Calculated properties

crystal & symmetry & system & functional & average volume per atom [A^3/atom] & measured \\
\hline
MnNiPI & P3m1 & - & PET-OMat-S (machine-learned potential) & 18.6 & - \\
ordered PtGe0.125Si0.875 & Pm & -2.25% (010) biaxial strain & DFT (PBEsol) & 14.8 & - \\
TaNbW2Se8 & Pmm2 & -1.6% (010) biaxial strain & rev-vdW-DF2 & 20.8 & - \\
Y2GeSiO7 & Cm & under uniaxial strain of -1.5% in the [001] direction & SevenNet-l3i5+D3(BJ) (machine-learned potential) & 13.7 & - \\
Ta3CrO8 & Immm & - & DFT (PBE) & 11.6 & - \\
B1 lanthanum monoantimonide & - & -2% (001) biaxial strain & DFT (PBEsol) & 32.3 & unstrained LaSb (Fm-3m): volume 34.35 Å³/atom (diffraction) \\
1T-hafnium(IV) selenide & P-3m1 & +3% (0001) biaxial strain & PBE+D3(BJ) & 25.4 & - \\
chalcopyrite zinc silicon diarsenide & I-42d & - & PET-OMat-S+D3(BJ) (machine-learned potential) & 21.4 & - \\
Cd6S3SeTe2 & P3m1 & under uniaxial strain of -1.5% in the [11-20] direction & Stillinger-Weber (force field) & 27.9 & - \\
Ba2TiZrO6 & P4/mmm & -1% uniaxial strain along [100] & DFT (PBEsol) & 13.5 & - \\
PdSe2 & Pa-3 & - & SevenNet-0 (machine-learned potential) & 20.3 & PdSe2 (Pbca): volume 21.20 Å³/atom (diffraction) \\
Mn2CuNiIn8 & P422 & - & MACE-MPA-0 (machine-learned potential) & 20.4 & - \\